DFT results

MnPtGa (P63/mmc), -1% uniaxial strain along [1-100] by GGA-PBEsol -> cell length a 4.270 angstrom, c 5.342 angstrom, density ρ 12.49 g/cm³, mean distance to the closest neighbouring atom 2.536 angstrom, distance from manganese to the closest atom in its first coordination shell 2.671 angstrom, longest Mn bond length in the first coordination shell 2.828 angstrom [observed: unstrained MnPtGa (P63/mmc): a = 4.334, c = 5.583 Å (single crystal, 300 K, single-crystal X-ray diffraction)]
monoclinic InScLa2O6 (P21/c), +1.2% (001) biaxial strain by GGA-PBEsol -> cell length a 5.736 angstrom, b 5.924 angstrom, c 9.867 angstrom, density ρ 6.489 g/cm³, mean distance to the closest neighbouring atom 2.163 angstrom, distance from indium to the closest atom in its first coordination shell 2.157 angstrom
monoclinic Mo6C5 (C2/m) by GGA-PBE -> cell length a 5.364 angstrom, b 9.348 angstrom, c 5.319 angstrom, density ρ 8.407 g/cm³, mean distance to the closest neighbouring atom 2.078 angstrom, conventional unit cell angle β 109.7 °
tetragonal SnZnLi2S4 (I-42m) by GGA-PBE -> cell length a 5.473 angstrom, c 11.56 angstrom, density ρ 3.128 g/cm³, mean distance to the closest neighbouring atom 2.394 angstrom, distance from tin to the closest atom in its first coordination shell 2.436 angstrom, longest Sn bond length in the first coordination shell 2.436 angstrom [observed: SnZnLi2S4 (phase not stated): density 3.173 g/cm³ (calculated from X-ray cell)]
tetragonal Mg2SiO4 (I4/mmm), at p = 10 GPa by GGA-PBE -> cell length a 3.437 angstrom, c 10.60 angstrom, density ρ 3.732 g/cm³, mean distance to the closest neighbouring atom 1.797 angstrom, distance from magnesium to the closest atom in its first coordination shell 1.930 angstrom, longest Mg bond length in the first coordination shell 1.930 angstrom [observed: Mg2SiO4 (forsterite, Pnma) at ambient pressure: density 3.22 g/cm³ (theoretical density)]
triclinic Cr2YBaO6 (P-1) by PBE+U -> cell length a 5.544 angstrom, b 5.570 angstrom, c 7.796 angstrom
monoclinic NiPtV (C2/c) by GGA-PBEsol -> cell length a 4.509 angstrom, b 7.880 angstrom, c 4.556 angstrom, density ρ 13.33 g/cm³, mean distance to the closest neighbouring atom 2.581 angstrom, conventional unit cell angle β 110.3 °
zeta′-GaAg2 by GGA-PBE -> cell length a 7.824 angstrom, c 2.946 angstrom, density ρ 9.105 g/cm³, mean distance to the closest neighbouring atom 2.767 angstrom
wurtzite InN, +1.5% (0001) biaxial strain by GGA-PBEsol -> cell length a 3.584 angstrom, c 5.634 angstrom, density ρ 6.827 g/cm³, mean distance to the closest neighbouring atom 2.168 angstrom, distance from indium to the closest atom in its first coordination shell 2.168 angstrom, longest In bond length in the first coordination shell 2.169 angstrom [observed: unstrained InN (P63mc): a = 3.533, c = 5.693 Å (300 K); unstrained InN (hexagonal, P63mc): density 6.88 g/cm³ (298 K)]
hexagonal Ti2Pb2P3Cl3 (P-6m2), at p = 1 GPa by GGA-PBE -> cell length a 6.308 angstrom, c 6.046 angstrom, density ρ 5.655 g/cm³, mean distance to the closest neighbouring atom 2.634 angstrom, distance from lead to the closest atom in its first coordination shell 3.154 angstrom, longest Pb bond length in the first coordination shell 3.868 angstrom
AuScZn2 (Fm-3m) by GGA-PBE -> cell length a 6.431 angstrom, density ρ 9.309 g/cm³, mean distance to the closest neighbouring atom 2.785 angstrom
ThCr2Si2-type Co2LaSi2 by GGA-PBEsol -> cell length a 3.929 angstrom, c 10.08 angstrom, density ρ 6.677 g/cm³, mean distance to the closest neighbouring atom 2.436 angstrom [observed: a = 4.018, c = 10.08 Å (diffraction)]